Calculated properties

crystal	space group	method	remark	result	experimental value
cuprous bromide-IV	-	DFT-LDA	-	formation energy from the elements -0.43 eV per atom	CuBr (F-43m): formation enthalpy = -105.6 kJ/mol, or -0.5472 eV/atom (powder, 298.15 K, HBr solution calorimetry)
vanadium titanium niobium silicide (VTi₂NbSi₈)	No. 38	GGA-PBEsol	-	mean atomic volume 13.8 Å^3/atom	-
AuCuCl2	P4/mmm	SevenNet-l3i5 (machine-learned potential)	doubtful: it relaxed to a cell whose proportions differ from the given one's by over 8%; without LO-TO splitting	highest Γ-point phonon frequency 366 cm^-1	-
B1 mercuric telluride	-	r2SCAN+D3(BJ)	-	mean atomic volume 27.8 Å^3/atom	HgTe (F-43m): volume = 33.85 Å³/atom (diffraction)